As measured, unstrained InSe (P-6m2) has a band gap of 1.31 eV (4 K, near-band-edge photoluminescence peak). Calculations on ε-indium monoselenide (-1% uniaxial deformation along [0001]) with r²SCAN+D3(BJ) yield a computed energy gap of 0.73 eV. Calculations on InGaAl3As5 (space group R3m) (on the lattice of InGaAl3P5) with DFT-LDA yield a computed energy gap of 0.68 eV. With vdW-DF-cx, we obtain for intermetallic LiMgLaPd2 (space group No. 119) (-0.8% uniaxial deformation along [100]) a computed energy gap of 0.00 eV. Calculations on AgHS (space group No. 39) (+1.5% biaxial strain parallel to (100), zero out-of-plane strain) with HSE06+D3 yield a computed energy gap of 3.01 eV.